Q: What does MACE-MPA-0 (machine-learned potential) give for CsKTe (F-43m)?
A: The volume per atom is 53 Å^3/atom.

Task: estimate the OFR2 result for hexagonal YScB4 (P6/mmm, hexagonal).
Answer: volume per atom 11 Å^3/atom

Task: estimate the HSE06+D3 result for trigonal Hf2PtS6 (P-3m1, trigonal) (-1% uniaxial deformation along [11-20]).
Answer: volume per atom 21 Å^3/atom

Q: What does LDA give for trigonal NiSe2 (P-3m1, trigonal)?
A: The volume per atom is 17 Å^3/atom.
Experimentally, NiSe2 (Pa-3) has a volume of 17.65 Å³/atom (diffraction).

Q: What does PBEsol give for Fe2P-type Pd2Ge ((0001)-plane biaxial strain: +3%)?
A: The volume per atom is 15 Å^3/atom.

Task: estimate the GFN1-xTB (tight binding) result for Ga2Al2P3Sb (Cm).
Answer: volume per atom 23 Å^3/atom

Q: What does r²SCAN give for rhombohedral SrAg6F8 (R-3, rhombohedral) (-3% uniaxial deformation along [1-100])?
A: The volume per atom is 16 Å^3/atom.

Q: What does r2SCAN+D3(BJ) give for rhombohedral CdHg3ZnS5 (R3m, rhombohedral) (under 1.5 GPa pressure)?
A: The volume per atom is 24 Å^3/atom.

Task: estimate the HISS result for monoclinic In4Al2NP5 (Pm, monoclinic).
Answer: volume per atom 22 Å^3/atom

Task: estimate the HSE06 result for orthorhombic TlLiCu2Br4 (I222, orthorhombic).
Answer: volume per atom 30 Å^3/atom

Q: What does PBEsol give for tetragonal V4Pd (I4/mmm, tetragonal)?
A: The volume per atom is 13 Å^3/atom.

Q: What does HSE06 give for monoclinic CaFeOS (P2_1, monoclinic) ((100)-plane biaxial strain: +1.2%)?
A: The volume per atom is 18 Å^3/atom.
In experiments on unstrained CaFeOS (P63mc), the volume is 17.29 Å³/atom (293 K, diffraction).

Q: What does PET-OMat-S (machine-learned potential) give for L10 MnPd?
A: The volume per atom is 15 Å^3/atom.
When it is measured, the volume is 14.84 Å³/atom (diffraction).

Q: What does rVV10+SOC give for tetragonal Ba2HfS2Se2 (I4/mmm, tetragonal) ((001)-plane biaxial strain: +1.2%)?
A: The volume per atom is 30 Å^3/atom.

Task: estimate the r2SCAN+SOC result for Ag2CdSiTe4 (I-42m).
Answer: volume per atom 32 Å^3/atom

Q: What does LDA give for ZrCuSiAs-type LaZnAsO (P4/nmm, tetragonal)?
A: The volume per atom is 18 Å^3/atom.

Task: estimate the HSE06 result for orthorhombic CrGe2 (Fmmm, orthorhombic).
Answer: volume per atom 13 Å^3/atom

Q: What does PET-OMat-S (machine-learned potential) give for rhombohedral Li2MgZnH6 (R3, rhombohedral) (under 6 GPa pressure)?
A: The volume per atom is 8 Å^3/atom.

Q: What does OFR2 give for tetragonal SrPtSi3 (I4mm, tetragonal)?
A: The volume per atom is 18 Å^3/atom.

Q: What does PBEsol give for tetragonal NiZnGa (P4_2/mmc, tetragonal)?
A: The volume per atom is 15 Å^3/atom.

Task: estimate the MACE-MPA-0 (machine-learned potential) result for tetragonal CeY3Ag2 (P4/mmm, tetragonal).
Answer: volume per atom 27 Å^3/atom

Q: What does HSE06 give for In3AlP4 (I-42m)?
A: The volume per atom is 24 Å^3/atom.

Q: What does BLYP give for tetragonal PdB (I4/mmm, tetragonal)?
A: The volume per atom is 14 Å^3/atom.

Task: estimate the PET-MAD-S 1.6 (machine-learned potential) result for Au3As (Pm-3m).
Answer: volume per atom 29 Å^3/atom

Task: estimate the r2SCAN+D3(BJ)-ATM result for LuCuO2 (R-3m) (+1% biaxial strain in the (10-10) plane).
Answer: volume per atom 15 Å^3/atom

Q: What does PBEsol give for monoclinic CuIn4Sb (C2/m, monoclinic)?
A: The volume per atom is 24 Å^3/atom.

Q: What does optB88-vdW give for monoclinic ZrSeS4 (P2/m, monoclinic)?
A: The volume per atom is 22 Å^3/atom.

Q: What does PET-OMat-S (machine-learned potential) give for tetragonal ZnTi2Mo (P4/mmm, tetragonal)?
A: The volume per atom is 16 Å^3/atom.

Q: What does PET-OMAD-S (machine-learned potential) give for orthorhombic In3P2As (Pmm2, orthorhombic)?
A: The volume per atom is 26 Å^3/atom.

Task: estimate the HSE06+D3(BJ) result for trigonal Ti3Se5S (P31m, trigonal).
Answer: volume per atom 20 Å^3/atom

Q: What does r2SCAN+D3(BJ) give for monoclinic GaSb3SeTe5 (Pm, monoclinic)?
A: The volume per atom is 31 Å^3/atom.

Task: estimate the PBEsol result for tetragonal CaWO4 (I4_1/a, tetragonal).
Answer: volume per atom 13 Å^3/atom
Experiment gives CaWO4 (I41/a) a volume of 13.02 Å³/atom (298 K, diffraction).